Task: estimate the PBE result for MoW$_{2}$Si$_{6}$(001) surface (#21) (t$_{film}$ = 6.6 Å).
Answer: work function φ 4.27 eV

Task: estimate the PET-MAD-S 1.6 (machine-learned potential) result for SnZn$_{2}$SiN$_{4}$ (#7).
Answer: V/N 11.8 A^3/atom

Task: estimate the LDA+U result for neutral interstitial Cu in K2NiF4-type MnSr$_{2}$O$_{4}$ (28-atom simulation cell).
Answer: total magnetic moment per cell 0.997 Bohr magnetons and highest spin magnetic moment among all atomic sites 3.391 Bohr magnetons

Q: What does r²SCAN+D3(BJ) give for PtSnS$_{4}$ (#12)?
A: The mean interlayer distance is 5.654 Å.

Task: estimate the PBEsol result for SnO$_{2}$(0001) surface (#154) (t$_{film}$ = 8.3 Å).
Answer: surface energy σ 0.53 J/m²

Task: estimate the r²SCAN+rVV10 result for MoWSeS$_{3}$ (#156).
Answer: formation energy per atom -0.92 eV per atom

Task: estimate the LDA result for WCoAl (P3112).
Answer: electronic density of states near the Fermi level (within about 0.2 eV) 0.697 states/eV per atom

Q: What does r²SCAN+SOC give for PtIrGeSi(010) surface (#26) (t$_{film}$ = 12.2 Å)?
A: The theoretical E$_{gap}$ is 0.00 eV.

Task: estimate the LDA result for Bi3SbSe2Te4 (Cm) (remark: doubtful: the gap is so narrow that the bands may be inverted).
Answer: effective mass of electrons 0.10 mₑ

Q: What does LDA give for Cu$_{2}$Ni(100) surface (#12) (t$_{film}$ = 3.8 Å) (remark: doubtful: it includes the strain energy of another functional's geometry)?
A: The surface energy σ is 2.74 J/m².

Q: What does PBE give for NbTaN$_{2}$ (#187)?
A: The incompressibility is 327 GPa.

Q: What does HSE06@PBE give for an isolated sheet of B$_{2}$CSe (#160) (3-layer stack)?
A: The theoretical E$_{g}$^dir is 3.506 eV.

Task: estimate the LDA result for the (11-20) surface of MgBe3O4 (P3m1) (7.2 Å film) (remark: doubtful: it includes the strain energy of another functional's geometry).
Answer: surface energy σ 0.93 J/m²

Q: What does PBE+D3(BJ) give for Bi substituting for Te (site 4 of 4) in WSeTe (P3m1) (8.33% Bi)?
A: The lattice parameter a is 3.380 Å, the unit-cell parameter c is 26.48 Å, the average nearest-neighbor distance at the 3-coordinate dopant site is 2.871 Å and the per-atom volume change ΔV/V$_{0}$ is -0.101 %.

Q: What does HSE06 give for an isolated sheet of MoWSe$_{3}$Te (#12) (1 ML) (remark: doubtful)?
A: The electron affinity is 3.91 eV.

Task: estimate the r2SCAN result for PbTa$_{2}$SiGe$_{4}$ (#111).
Answer: V/N 25.9 A^3/atom

Q: What does r2SCAN give for a neutral vacancy on the P sublattice (next to 2 Ga and 2 In) in AlGa$_{2}$In$_{2}$P$_{5}$ (#8) (relative to the pure elements, supercell of 30 atoms)?
A: The defect formation enthalpy ΔH$_{f}$ is 3.13 eV.

Task: estimate the BLYP result for AlN(110) surface (#216) (t$_{film}$ = 6.2 Å) (remark: doubtful: it includes the strain energy of another functional's geometry).
Answer: surface energy σ 2.25 J/m²

Q: What does r2SCAN give for P substituting for C in TiTaCN (R3m) (1 in 7)?
A: The electronic density of states near the Fermi level (within about 0.4 eV) is 0.349 states/eV per atom.

Q: What does r2SCAN give for VNa$_{3}$O$_{4}$(100) surface (#121) (t$_{film}$ = 7.5 Å)?
A: The surface energy σ is 0.90 J/m².

Q: What does BLYP+D3(BJ) give for CaSrH$_{4}$(010) surface (#26) (t$_{film}$ = 6.9 Å)?
A: The surface energy σ is 1.01 J/m².

Experimentally, FeTe (P4/nmm) has a work function of 4.43 eV (film, 10 layers, (001) face, UPS).
Q: What does LDA give for an isolated sheet of PbO-type FeTe (2-layer stack)?
A: The work function φ is 4.41 eV.

Task: estimate the LDA result for neutral Cl on the Br site in Cs$_{2}$ClBr (#123) (relative to the pure elements, supercell of 32 atoms) (remark: doubtful: it includes the strain energy of another functional's geometry).
Answer: defect formation enthalpy ΔH$_{f}$ -0.01 eV

Task: estimate the PBE result for NbZr$_{2}$HfN$_{4}$ (#187).
Answer: electronic density of states near the Fermi level (within about 0.4 eV) 0.319 states/eV per atom